How well do first-principles methods describe SrFe(PO4)F2 (P21/c)?

Volume
- calculated, r²SCAN+U: 12.16 Å³/atom
- expt.: 12.12 Å³/atom (diffraction)